Calculated properties

According to DFT-PBEsol, Cu$_{6}$LuN$_{8}$ (Fm$\bar{3}$m, #225) has a magnetic moment per atom of 0.1 μB/atom.

According to HSE12s, Ni$_{2}$CdMn (I4/mmm, #139) has a magnetic moment per atom of 0.0 μB/atom.

According to optPBE-vdW, TiCr2Ag9 (P4/mmm) has a magnetic moment per atom of 0.9 μB/atom.

At the DFT-HSE06 level, Cu$_{2}$AgAlNi$_{12}$ (P$\bar{1}$, #2) shows a magnetic moment per atom of 0.6 μB/atom.

According to r²SCAN+rVV10, MnV$_{2}$S$_{4}$Se$_{2}$ (P3m1, #156) has a magnetic moment per atom of 0.5 μB/atom.

At the DFT-PBEsol level, Zr2FeRh (Cmmm) shows a magnetic moment per atom of 0.2 μB/atom.

At the mTASK level, OsCsF$_{6}$ (R$\bar{3}$m, #166) shows a magnetic moment per atom of 0.4 μB/atom.

At the r²SCAN+rVV10 level, Pt$_{2}$VS$_{6}$ (P$\bar{3}$m1, #164) shows a magnetic moment per atom of 0.1 μB/atom.

According to DFT-PBEsol, Co$_{2}$TiP$_{2}$ (I4/mmm, #139) (on the lattice of ZrCo2P2) has a magnetic moment per atom of 0.2 μB/atom.

According to DFT-r2SCAN, FeMnTi$_{2}$ (Fm$\bar{3}$m, #225) (remark: doubtful) has a magnetic moment per atom of 0.2 μB/atom.

At the SCAN level, Heusler Co$_{2}$MnSi (-0.8% biaxial strain in the (001) plane) shows a magnetic moment per atom of 1.2 μB/atom. In experiments on unstrained Co2MnSi (Fm-3m), the saturation moment per atom is 1.27 μB (ground state).

According to OFR2, Cs2ReF6 (P-3m1) (-0.75% biaxial strain in the (0001) plane) has a magnetic moment per atom of 0.3 μB/atom.

At the DFT-PBEsol level, HfCo3B2 (P6/mmm) (on the lattice of VCo3B2) shows a magnetic moment per atom of 0.0 μB/atom.

At the HSE12s level, Ti$_{2}$SrEuO$_{6}$ (I$\bar{4}$2m, #121) (at 4 GPa) shows a magnetic moment per atom of 0.7 μB/atom.

At the DFT-PBEsol level, Co$_{2}$RuGeSi$_{2}$ (Amm2, #38) (+2% uniaxial strain along [001], other dimensions held) shows a magnetic moment per atom of 0.2 μB/atom.

At the DFT-r2SCAN level, VNi$_{2}$AgS$_{4}$ (P$\bar{4}$2m, #111) (-1% biaxial strain in the (001) plane) shows a magnetic moment per atom of 0.2 μB/atom.

According to DFT-r2SCAN, CrRhAs (P-62m) (spins parallel) has a magnetic moment per atom of 1.3 μB/atom.

According to DFT-r2SCAN, La3ScTi5Ga6 (F222) has a magnetic moment per atom of 0.4 μB/atom.

According to AM05, CoPt3 (C2/m) (spins 90° spiral) has a magnetic moment per atom of 0.0 μB/atom. In the lab, Co0.25Pt0.75 (Pm-3m) shows a saturation moment per atom of 0.61 μB.

At the DFT-r2SCAN level, Ca2CrO3Br (P4/nmm) (remark: not the ground state) shows a magnetic moment per atom of 0.4 μB/atom.

According to DFT-HSE06, FeCaSb$_{2}$O$_{6}$ (R3, #146) has a magnetic moment per atom of 0.4 μB/atom.

At the rSCAN level, GaFeTi (I4mm, #107) (remark: doubtful) shows a magnetic moment per atom of 0.3 μB/atom.

According to DFT-r2SCAN, AlFe$_{3}$ (Fm$\bar{3}$m, #225) (+1.5% uniaxial strain along [110]) (remark: doubtful: the cells may differ in a second way, such as a distortion that only some of them made, so their differences needn't come from the stated change) has a magnetic moment per atom of 1.8 μB/atom. In the lab, unstrained AlFe3 (Fm-3m) shows a saturation moment per atom of 1.3 μB.

At the DFT-PBEsol level, ZrGdSb (I4/mmm, #139) shows a magnetic moment per atom of 2.5 μB/atom.

At the DFT-r2SCAN level, CoNiFeCu (Pmm2) (+3% biaxial strain in the (001) plane, other dimensions held) shows a magnetic moment per atom of 1.4 μB/atom.

At the mTASK level, PuGa2 (P6/mmm) (+0.75% biaxial strain in the (11-20) plane) shows a magnetic moment per atom of 2.0 μB/atom.

According to vdW-DF-cx, CrAs$_{2}$ (Pnnm, #58) (spins 90° spiral) has a magnetic moment per atom of 0.0 μB/atom.

At the vdW-DF-cx level, Ni$_{2}$PtCoW$_{2}$ (P4mm, #99) shows a magnetic moment per atom of 0.2 μB/atom.

According to rVV10, Ni$_{4}$Rh (I4/mmm, #139) (+1% biaxial strain in the (001) plane) has a magnetic moment per atom of 0.7 μB/atom.

At the vdW-DF-C09 level, MnGeN$_{2}$ (R$\bar{3}$m, #166) (remark: not the ground state) shows a magnetic moment per atom of 0.0 μB/atom.

At the rVV10 level, NiCO$_{5}$ (P1, #1) (spins 90° spiral) shows a magnetic moment per atom of 0.0 μB/atom.

According to DFT-HSE06, Fe$_{2}$Ca$_{3}$O$_{4}$Cl$_{2}$ (I4/mmm, #139) (on the lattice of Sr3Fe2O4Cl2) has a magnetic moment per atom of 0.7 μB/atom.